Calculated properties

In the lab, unstrained Y2O3 (Ia-3) shows a volume of 14.90 Å³/atom (295 K, diffraction).
Task: estimate the PET-MAD-S 1.6 (machine-learned potential) result for hexagonal yttrium oxide [P-3m1, no. 164] (+0.8% biaxial strain in the (0001) plane).
Answer: volume per atom 13.7 Å³ per atom